tetragonal trivanadium silicide (space group P42/n, No. 86), spin-unpolarized by DFT (r2SCAN) => volume 13.3 Å³/atom [experimental value: V3Si (Pm-3n): volume 13.30 Å³/atom (diffraction)]
triclinic TcAg24Sb7O31F (space group P1, No. 1) by DFT (r2SCAN) => density 7.55 g/cm³, energy above competing phases 41 meV/atom, cohesive energy 3.63 eV/atom
triclinic Nb3Al4O14 (space group P-1, No. 2) by DFT (r2SCAN) => formation energy -2.96 eV/atom
tetragonal Zn4Mg11LiTe16 (space group I-42m, No. 121), (321)-oriented surface by DFT (r2SCAN) => surface energy 0.45 J/m2
tetragonal SnGa2ZnP4 (space group I-4, No. 82), interstitial H by DFT (r2SCAN) => volume that one added H atom takes up 13.3 Å³, change of the cell's net moment with one H atom added 0.00 μB
Cu2ZnSiSe4 (space group I-4) by DFT (r2SCAN) => magnetic moment 0.00 μB/atom
Pb16PdZr3Ti12O48 (space group I4mm) by r2SCANh => calculated band gap with spin-orbit coupling 2.20 eV, density 7.97 g/cm³, energy above competing phases 30 meV/atom
orthorhombic Ga3SeS2 (space group Cmcm, No. 63) by hybrid DFT (HSE06) => magnetic moment 0.00 μB/atom
SrIr4Al2Si2 (space group P4/mmm) by DFT (r2SCAN) => shear modulus 117 GPa, Young's modulus 285 GPa
tetragonal La4O4TeSe (space group P4/mmm, No. 123), (103)-oriented surface by DFT (r2SCAN) => ionization potential 3.29 eV
orthorhombic Ti3Lu2O7S2 (space group Cmc21, No. 36) by hybrid DFT (HSE06) => calculated least direct gap 1.93 eV, calculated band gap with spin-orbit coupling 1.84 eV, density 5.51 g/cm³, energy above competing phases 44 meV/atom
hexagonal Th2La3Ge3 (space group P63/mcm, No. 193) by DFT (r2SCAN) => volume 29.3 Å³/atom